Computed values

DFT (PBEsol) predicts that trigonal ordered Sc0.5In0.5N [P3m1] has a single-crystal elastic constant C33 of 157.7 GPa and a single-crystal elastic constant C44 of 48.63 GPa. DFT (PBEsol) gives tetragonal BaPdO2 [P4/mmm] a single-crystal elastic constant C33 of 142.3 GPa, a single-crystal elastic constant C44 of 48.98 GPa, a Hill-averaged Poisson ratio of 0.277, a longitudinal sound velocity vl (polycrystalline) of 5.157 km s⁻¹, a vt (polycrystal) of 2.863 km s⁻¹ and a θD^el of 379.1 K. r2SCAN+rVV10 predicts that 2H-WSe2 [P63/mmc] has a single-crystal elastic constant C33 of 47.73 GPa, a single-crystal elastic constant C44 of 16.08 GPa and a Hill-averaged Poisson ratio of 0.205. In experiments on WSe2 (2H, P63/mmc), the C33 is 52.1 GPa (few layers, 300 K, Raman spectroscopy with linear chain analysis) and the C44 is 18.6 GPa (few layers, 300 K, Raman spectroscopy with linear chain analysis). r2SCAN+rVV10 gives AlP [P-6m2] (remark: doubtful: it relaxed to a cell whose proportions differ from the given one's by over 8%) a single-crystal elastic constant C33 of 18.73 GPa, a single-crystal elastic constant C44 of 11.71 GPa and a Hill-averaged Poisson ratio of 0.312. PBEsol+D3 predicts that In3GaSe4 [P3m1] has a single-crystal elastic constant C33 of 44.00 GPa, a single-crystal elastic constant C44 of 13.33 GPa and a Hill-averaged Poisson ratio of 0.276. DFT (PBE) predicts that rhombohedral Li2Ca4HgCd [R-3m] has a single-crystal elastic constant C33 of 60.97 GPa and a single-crystal elastic constant C44 of 13.38 GPa. PBE+D3(BJ) predicts that trigonal HfSSe [P3m1] has a single-crystal elastic constant C33 of 44.92 GPa and a single-crystal elastic constant C44 of 13.14 GPa. r2SCAN meta-GGA gives tetragonal copper dialuminide [I4/mmm] a single-crystal elastic constant C33 of 161.9 GPa, a single-crystal elastic constant C44 of 15.91 GPa, a Hill-averaged Poisson ratio of 0.388, a longitudinal sound velocity vl (polycrystalline) of 5.655 km s⁻¹, a vt (polycrystal) of 2.421 km s⁻¹ and a θD^el of 336.6 K. Experimentally, CuAl2 (I4/mcm) has a Poisson's ratio of 0.34 and a Debye temperature of 402 K (single crystal, from elastic constants, pulse-echo-overlap elastic constants at 4.2 K). r2SCAN+D3(BJ) predicts that chalcopyrite AISe [I-42d] has a single-crystal elastic constant C33 of 61.98 GPa, a single-crystal elastic constant C44 of 17.42 GPa, a Hill-averaged Poisson ratio of 0.390, a longitudinal sound velocity vl (polycrystalline) of 3.514 km s⁻¹, a vt (polycrystal) of 1.492 km s⁻¹ and a θD^el of 166.1 K. Experiment gives it a longitudinal speed of sound of 3.296 km/s (tetragonal chalcopyrite, ceramic, ultrasonic resonance interference), a transverse speed of sound of 1.51 km/s (by ultrasonic resonance interference, on a polycrystal) and a Debye temperature of 138 K (chalcopyrite, single crystal). DFT (PBE) gives wurtzite gallium mononitride [P6_3mc] a single-crystal elastic constant C33 of 353.9 GPa, a single-crystal elastic constant C44 of 88.92 GPa, a Hill-averaged Poisson ratio of 0.249, a theoretical Vickers hardness (Hv, empirical model) of 15.65 GPa, a longitudinal sound velocity vl (polycrystalline) of 7.247 km s⁻¹ and a vt (polycrystal) of 4.188 km s⁻¹. Measurements on it find a C33 of 400 GPa (298 K), a C44 of 98 GPa (wurtzite, single crystal, 303 K, resonant ultrasound spectroscopy with laser-Doppler interferometry), a Poisson's ratio of 0.23 (biaxial strain, survey of literature data, x-ray lattice strain), a microindentation hardness of 10.2 GPa (wurtzite), a longitudinal speed of sound of 7.8 km/s (from the single-crystal elastic constants) and a transverse speed of sound of 4.444 km/s (single crystal, average of measured single-crystal elastic constants). DFT (PBE) gives tetragonal ordered Ta0.5Nb0.5Ru [P4/mmm] a single-crystal elastic constant C33 of 330.4 GPa, a single-crystal elastic constant C44 of 73.64 GPa, a Hill-averaged Poisson ratio of 0.343, a longitudinal sound velocity vl (polycrystalline) of 5.299 km s⁻¹, a vt (polycrystal) of 2.591 km s⁻¹ and a θD^el of 343.3 K. DFT-LDA predicts that rhombohedral GeSi11 [R3] has a single-crystal elastic constant C33 of 214.4 GPa and a single-crystal elastic constant C44 of 48.07 GPa. DFT (PBEsol) gives tetragonal SrSe2 [I4/mcm] (on the lattice of SrS2) a single-crystal elastic constant C33 of 114.8 GPa, a single-crystal elastic constant C44 of 38.29 GPa, a Hill-averaged Poisson ratio of 0.315, a longitudinal sound velocity vl (polycrystalline) of 4.793 km s⁻¹, a vt (polycrystal) of 2.490 km s⁻¹ and a θD^el of 291.2 K. DFT (PBE) gives MgZnSSe [R3m] a single-crystal elastic constant C33 of 97.66 GPa and a single-crystal elastic constant C44 of 18.21 GPa. optB88-vdW gives hexagonal ReSSe [P-6m2] a single-crystal elastic constant C33 of 57.11 GPa and a single-crystal elastic constant C44 of 15.68 GPa. DFT-LDA gives SnBrI [P3m1] a single-crystal elastic constant C33 of 26.35 GPa and a single-crystal elastic constant C44 of 10.67 GPa.